Relaxed structures from a DFT study of interstitial Pd in HfO2 (Pca21)

They can include metastable forms and reference structures, such as a clean host or a free molecule. Learned potentials proposed many of the starting structures, and made any amorphous part.

A periodic cell (Hf32O64Pd), relaxed in r2SCAN with forces of up to 0.28 eV/Å left:
97
Lattice="10.4923 0 0 5.2462 -10.0601 0 5.2462 0 -10.1175" pbc="T T T"
Hf 10.658 -8.896 -10.093
Hf 15.938 -3.845 -10.115
Hf 8.072 -1.188 -10.088
Pd 13.531 -8.49 -9.668
O 9.488 -0.034 -8.957
O 19.794 -9.868 -8.86
O 11.885 -5.206 -8.867
O 17.144 -5.225 -8.861
O 9.276 -4.838 -8.863
O 14.515 -4.83 -8.881
O 12.001 -0.171 -8.86
O 6.619 -0.303 -8.757
O 11.122 -7.894 -8.266
O 16.42 -7.902 -8.314
O 8.548 -7.178 -8.298
O 5.935 -2.903 -8.285
O 11.217 -2.866 -8.322
O 8.587 -2.228 -8.306
O 13.832 -2.18 -8.303
O 13.738 -7.051 -7.955
Hf 18.209 -8.879 -7.583
Hf 10.297 -6.178 -7.584
Hf 15.567 -6.209 -7.57
Hf 7.686 -3.873 -7.587
Hf 12.953 -3.862 -7.582
Hf 5.072 -1.189 -7.58
Hf 10.356 -1.228 -7.558
Hf 12.788 -8.845 -7.365
O 14.289 -9.888 -6.36
O 9.053 -9.884 -6.334
O 6.46 -5.226 -6.313
O 11.71 -5.22 -6.33
O 9.08 -4.838 -6.326
O 14.353 -4.791 -6.311
O 11.693 -0.192 -6.333
O 6.383 -0.158 -6.247
O 7.167 -7.893 -5.786
O 9.778 -7.195 -5.787
O 7.161 -2.85 -5.782
O 12.395 -2.857 -5.802
O 4.541 -2.174 -5.761
O 9.781 -2.179 -5.752
O 15.06 -7.18 -5.719
O 12.364 -7.87 -5.62
Hf 15.909 -8.888 -5.081
Hf 8.036 -6.204 -5.06
Hf 13.329 -6.168 -5.051
Hf 5.422 -3.861 -5.053
Hf 13.287 -1.191 -5.073
Hf 10.597 -8.862 -4.985
Hf 10.668 -3.866 -5.048
Hf 8.035 -1.183 -5.042
O 9.257 -9.898 -3.824
O 14.534 -9.871 -3.815
O 6.678 -5.228 -3.787
O 11.925 -5.213 -3.8
O 14.558 -4.859 -3.782
O 9.284 -4.841 -3.805
O 6.659 -0.188 -3.782
O 11.9 -0.207 -3.804
O 5.949 -7.899 -3.321
O 8.612 -7.233 -3.293
O 5.974 -2.858 -3.267
O 3.342 -2.193 -3.278
O 11.186 -7.917 -3.174
O 13.834 -7.194 -3.23
O 11.207 -2.86 -3.247
O 8.591 -2.148 -3.239
Hf 7.685 -8.897 -2.58
Hf 7.694 -3.826 -2.555
Hf 12.978 -8.895 -2.548
Hf 5.104 -6.241 -2.505
Hf 10.337 -6.199 -2.523
Hf 12.965 -3.857 -2.521
Hf 5.085 -1.172 -2.549
Hf 10.348 -1.163 -2.527
O 9.151 -9.905 -1.368
O 14.368 -9.858 -1.277
O 11.722 -5.208 -1.275
O 6.449 -5.135 -1.283
O 3.84 -4.852 -1.268
O 9.1 -4.779 -1.302
O 1.242 -0.153 -1.253
O 6.528 -0.237 -1.28
O 7.004 -7.66 -0.973
O 4.536 -2.2 -0.777
O 12.465 -7.897 -0.733
O 4.528 -7.2 -0.69
O 9.853 -7.118 -0.715
O 1.927 -2.857 -0.722
O 7.189 -2.861 -0.706
O 9.826 -2.152 -0.715
Hf 10.807 -8.914 -0.033
Hf 13.291 -6.19 -0.001
Hf 8.012 -6.005 -0.05
Hf 5.397 -3.83 -0.007
Hf 8.075 -1.178 -0.007

A periodic cell (Hf32O64Pd, charge -4), relaxed in r2SCAN with forces of up to 0.38 eV/Å left:
97
Lattice="10.4923 0 0 5.2462 -10.0601 0 5.2462 0 -10.1175" pbc="T T T"
Hf 16.038 -8.806 -10.054
Hf 8.026 -1.078 -10.054
Hf 10.946 -8.819 -9.965
Pd 13.646 -8.339 -9.434
O 9.621 -0.186 -9.075
O 19.844 -9.871 -8.899
O 11.858 -5.275 -8.919
O 17.125 -5.231 -8.934
O 14.448 -4.871 -8.918
O 9.258 -4.799 -8.884
O 12.071 -0.151 -8.856
O 6.575 -0.429 -8.718
O 11.233 -2.894 -8.352
O 8.538 -7.119 -8.263
O 5.893 -2.952 -8.291
O 8.572 -2.237 -8.264
O 13.826 -2.207 -8.303
O 16.521 -7.926 -8.207
O 11.013 -7.957 -8.026
Hf 18.296 -8.883 -7.608
Hf 15.335 -6.345 -7.61
Hf 10.303 -6.132 -7.596
Hf 7.64 -3.902 -7.625
Hf 12.958 -3.939 -7.611
Hf 10.376 -1.258 -7.591
Hf 5.066 -1.2 -7.592
Hf 12.776 -8.699 -7.247
O 13.368 -6.73 -7.122
O 14.318 -9.887 -6.421
O 6.457 -5.268 -6.37
O 9.061 -4.83 -6.369
O 11.747 -0.244 -6.37
O 9.096 -9.893 -6.336
O 11.636 -5.119 -6.338
O 14.404 -4.691 -6.303
O 6.403 -0.168 -6.217
O 7.255 -7.969 -5.78
O 9.843 -7.151 -5.761
O 7.169 -2.871 -5.79
O 12.399 -2.845 -5.821
O 9.78 -2.164 -5.76
O 4.569 -2.168 -5.739
O 15.182 -7.189 -5.649
O 12.435 -8.013 -5.273
Hf 15.947 -8.947 -5.144
Hf 8.018 -6.21 -5.135
Hf 13.384 -6.201 -5.072
Hf 5.43 -3.908 -5.068
Hf 8.015 -1.164 -5.085
Hf 13.315 -1.218 -5.09
Hf 10.588 -8.86 -4.954
Hf 10.66 -3.829 -5.048
O 14.529 -9.886 -3.88
O 9.263 -4.827 -3.871
O 9.263 -9.924 -3.826
O 6.709 -5.249 -3.812
O 11.946 -5.217 -3.843
O 14.587 -4.89 -3.789
O 6.644 -0.241 -3.755
O 11.908 -0.249 -3.826
O 16.415 -7.981 -3.431
O 8.627 -7.255 -3.418
O 5.961 -2.849 -3.28
O 3.33 -2.213 -3.294
O 8.592 -2.153 -3.284
O 11.197 -2.87 -3.242
O 11.14 -7.953 -3.119
O 13.876 -7.195 -3.115
Hf 7.683 -8.88 -2.613
Hf 12.947 -8.894 -2.571
Hf 10.329 -6.179 -2.618
Hf 7.679 -3.808 -2.587
Hf 12.987 -3.88 -2.526
Hf 5.069 -1.16 -2.511
Hf 10.328 -1.14 -2.53
Hf 5.21 -6.386 -2.407
O 9.058 -9.873 -1.382
O 14.278 -9.92 -1.373
O 9.139 -4.74 -1.383
O 6.894 -7.44 -1.341
O 11.726 -5.223 -1.324
O 6.414 -5.021 -1.335
O 3.838 -4.87 -1.274
O 6.448 -0.197 -1.251
O 1.204 -0.125 -1.279
O 9.801 -7.138 -0.941
O 4.496 -2.218 -0.812
O 12.479 -7.878 -0.711
O 1.913 -2.852 -0.733
O 7.185 -2.809 -0.736
O 9.826 -2.152 -0.727
O 4.59 -7.181 -0.543
Hf 8.033 -6.072 -0.161
Hf 13.301 -6.183 -0.011
Hf 10.696 -3.861 -0.032
Hf 5.382 -3.816 -0.041
Hf 8.084 -1.133 -0.028

A periodic cell (Hf32O64Pd, charge -1, atomic moments summing to 0.9 μB), relaxed in r2SCAN with forces of up to 0.29 eV/Å left:
97
Lattice="10.4923 0 0 5.2462 -10.0601 0 5.2462 0 -10.1175" pbc="T T T"
Hf 18.526 -6.194 -10.107
Hf 10.612 -3.802 -10.111
Hf 8.053 -1.159 -10.083
Hf 10.74 -8.881 -10.033
Pd 13.442 -8.425 -9.743
O 9.524 -0.095 -8.994
O 19.819 -9.873 -8.865
O 11.854 -5.216 -8.853
O 17.124 -5.236 -8.854
O 14.491 -4.809 -8.881
O 12.022 -0.158 -8.869
O 9.255 -4.826 -8.849
O 6.614 -0.362 -8.725
O 16.403 -7.912 -8.307
O 8.527 -7.161 -8.274
O 5.921 -2.923 -8.276
O 11.22 -2.873 -8.313
O 8.581 -2.242 -8.299
O 13.825 -2.177 -8.291
O 11.077 -7.918 -8.165
O 13.737 -7.033 -7.991
Hf 18.225 -8.88 -7.594
Hf 10.288 -6.166 -7.567
Hf 15.551 -6.205 -7.576
Hf 7.674 -3.876 -7.579
Hf 12.955 -3.873 -7.574
Hf 5.071 -1.2 -7.568
Hf 10.357 -1.239 -7.563
Hf 12.799 -8.844 -7.401
O 14.297 -9.903 -6.39
O 11.714 -0.212 -6.354
O 9.066 -9.886 -6.338
O 6.45 -5.236 -6.297
O 11.709 -5.216 -6.316
O 9.074 -4.838 -6.316
O 14.35 -4.8 -6.295
O 6.397 -0.165 -6.238
O 7.176 -7.903 -5.813
O 9.787 -7.185 -5.777
O 15.049 -7.2 -5.756
O 7.164 -2.858 -5.773
O 12.399 -2.858 -5.798
O 4.546 -2.189 -5.752
O 9.785 -2.185 -5.743
O 12.391 -7.871 -5.61
Hf 15.904 -8.909 -5.136
Hf 8.035 -6.213 -5.059
Hf 8.031 -1.179 -5.052
Hf 13.299 -1.195 -5.075
Hf 10.619 -8.852 -4.991
Hf 13.36 -6.182 -5.008
Hf 5.421 -3.881 -5.022
Hf 10.679 -3.866 -5.03
O 9.271 -9.905 -3.835
O 14.535 -9.875 -3.842
O 6.719 -5.229 -3.757
O 11.946 -5.215 -3.783
O 14.595 -4.881 -3.755
O 9.304 -4.848 -3.799
O 6.666 -0.188 -3.777
O 11.899 -0.224 -3.822
O 5.94 -7.917 -3.446
O 8.652 -7.258 -3.343
O 5.981 -2.84 -3.266
O 3.343 -2.2 -3.281
O 11.205 -7.908 -3.178
O 13.873 -7.205 -3.184
O 11.212 -2.867 -3.232
O 8.595 -2.144 -3.244
Hf 7.664 -8.879 -2.612
Hf 12.985 -8.9 -2.541
Hf 10.333 -6.204 -2.52
Hf 12.989 -3.868 -2.503
Hf 7.696 -3.808 -2.538
Hf 5.079 -1.162 -2.549
Hf 10.349 -1.155 -2.538
Hf 5.203 -6.338 -2.406
O 9.13 -9.866 -1.37
O 14.367 -9.868 -1.297
O 6.899 -7.46 -1.281
O 11.713 -5.213 -1.266
O 6.423 -5.042 -1.258
O 9.093 -4.788 -1.306
O 6.51 -0.226 -1.277
O 1.242 -0.149 -1.271
O 3.833 -4.871 -1.246
O 4.514 -2.192 -0.798
O 12.458 -7.899 -0.724
O 9.831 -7.135 -0.712
O 1.929 -2.861 -0.708
O 7.184 -2.823 -0.693
O 9.829 -2.156 -0.721
O 4.531 -7.203 -0.6
Hf 10.782 -8.916 -0.021
Hf 7.969 -6.001 -0.042
Hf 10.686 -3.844 0.001
Hf 8.09 -1.157 -0.009
